TPSS gives Pb2ZrHfO6 (space group I4mm) a calculated band gap E<sub>g</sub> of 2.2 eV. DFT (r2SCAN) gives Hf<sub>2</sub>VCN<sub>2</sub> (space group Imm2, no. 44) (remark: not the ground state; doubtful) a mean atomic volume of 11 Å³ per atom. DFT (PBEsol) predicts that Si<sub>5</sub>Ge<sub>3</sub> (space group P-43m, no. 215) ((110) biaxial strain, ε = -2%) has a ρ of 3.659 g cm⁻³, a mean NN distance of 2.347 angstrom, a shortest Ge–neighbor distance in the first coordination shell of 2.361 angstrom, a longest Ge bond length in the first coordination shell of 2.383 angstrom and an ε<sub>zz</sub> (z normal to the (110) plane) of 1.105 %. DFT (PBE) predicts that MgCd<sub>2</sub>ZnS<sub>4</sub> (space group P3m1, no. 156) (P3m1 configuration, 10% heteroatomic pairs) (remark: doubtful: it includes the strain energy of another functional's geometry) has an E − E(P3m1 order, 40% unlike pairs) of 0.206 meV atom⁻¹. PET-MAD-S 1.6 (machine-learned potential) predicts that 4H-SiC (P63mc starting geometry (form 1)) has a mean atomic volume of 10 Å³ per atom. In the lab, SiC (R3m) shows a volume of 10.35 Å³/atom (diffraction). DFT (PBEsol) predicts that CoCu3Al3 (space group Imm2) (+0.75% biaxial strain in the (100) plane) (remark: doubtful) has a half-trace of the in-plane stress tensor (compression negative) of 1.662 GPa. DFT (PBEsol) predicts that hexagonal CoGe2Pd2Ru (space group No. 187) has a formation enthalpy of -0.2 eV atom⁻¹. DFT (PBE) gives CdSnTe<sub>3</sub> (space group R3m, no. 160) ([1-100] axis strained uniaxially by +3%) a mean atomic volume of 31 Å³ per atom. DFT (PBE) predicts that Li<sub>2</sub>Co<sub>3</sub>SbO<sub>8</sub> (space group R-3m, no. 166) (remark: doubtful: it includes the strain energy of another functional's geometry) has a formation enthalpy of -1.3 eV atom⁻¹. optB88-vdW predicts that Sr<sub>2</sub>IrVO<sub>6</sub> (space group I4/m, no. 87) (remark: doubtful: the gap is so narrow that the bands may be inverted) has a m<sub>e</sub>* of 0.53 mₑ. DFT (PBEsol) gives Pb<sub>5</sub>Si<sub>6</sub> (space group C2/c, no. 15) (P = 6 GPa) an a of 9.374 angstrom, a b of 8.370 angstrom, a cell length c of 12.09 angstrom, a ρ of 8.436 g cm⁻³, a mean NN distance of 2.576 angstrom and a first-shell ⟨d⟩ at the Pb site of 3.067 angstrom. DFT-LDA gives RhFeCoSi (space group F-43m, no. 216) a magnetic moment of 1.0 μB per atom. DFT-LDA predicts that Ge<sub>4</sub>OS<sub>3</sub> (space group Pm, no. 6) (ε = -2.4% along [010], all other strain components zero) has a ΔE vs. the undeformed cell of 4.188 meV atom⁻¹ and a uniaxial stress σ (positive in tension) of -3.188 GPa. DFT (r2SCAN) predicts that NiAs-type CrSb (P = 5 GPa) has a density of electronic states g(E) within roughly 0.2 eV on either side of the Fermi level of 0.442 states/eV per atom, a degree of spin polarisation around E<sub>F</sub> of 71.81 % and a largest single-site spin moment (m<sub>max</sub>) of 3.162 μB. Measurements on CrSb (hexagonal, P63/mmc) at ambient pressure find an ordered moment of 2.7 μB (for Cr, neutron diffraction). HSE06@PBE predicts that SrZrO<sub>3</sub> (space group Imma, no. 74) has a calculated band gap E<sub>g</sub> of 5.4 eV. GW (G0W0@PBE) predicts that HfSiO4 (space group F-43m) has a calculated band gap E<sub>g</sub> of 7.0 eV. Experiment gives HfSiO4 (amorphous) a band gap of 6.0 eV. DFT-LDA gives KYS2 (space group R-3m) (on the lattice of KBiS2) a calculated minimum direct band gap of 2.898 eV. PET-OMat-S (machine-learned potential) predicts that ZrNbCSi (space group R3m, no. 160) has a lowest optical-branch frequency at the BZ center (negative for an imaginary mode) of 147.1 1/cm. DFT (PBE) predicts that WNb<sub>2</sub> (space group Fmmm, no. 69) (lattice fixed to that of WMo<sub>2</sub>) has a density of electronic states g(E) within roughly 0.2 eV on either side of the Fermi level of 0.744 states/eV per atom and a mean Fermi velocity ⟨v<sub>F</sub>⟩ of 6.735 10⁵ m/s. PBE0@PBE gives In<sub>3</sub>GaO<sub>6</sub> (space group R3, no. 146) ((0001) biaxial strain, ε = +1%) a calculated band gap E<sub>g</sub> of 3.2 eV. GFN1-xTB (tight binding) predicts that Ge<sub>3</sub>Si (space group P6<sub>3</sub>mc, no. 186) ((0001) biaxial strain, ε = -1.6%) has a ΔE vs. the undeformed cell of 6.040 meV atom⁻¹ and a half-trace of the in-plane stress tensor (compression negative) of -2.613 GPa. SevenNet-0 (machine-learned potential) gives FePt3 (space group P4/mmm) (+0.8% uniaxial strain along [001]) a ΔE vs. the undeformed cell of 0.290 meV atom⁻¹ and a uniaxial stress σ (positive in tension) of 0.819 GPa. revPBE predicts that WSe<sub>3</sub> (space group P-42<sub>1</sub>m, no. 113) has a formation enthalpy of 0.0 eV atom⁻¹. DFT (PBEsol) gives ceria (CeO2) (space group Fm-3m) (-1% biaxial strain in the (111) plane) (remark: doubtful) a m<sub>e</sub>* of 3.22 mₑ.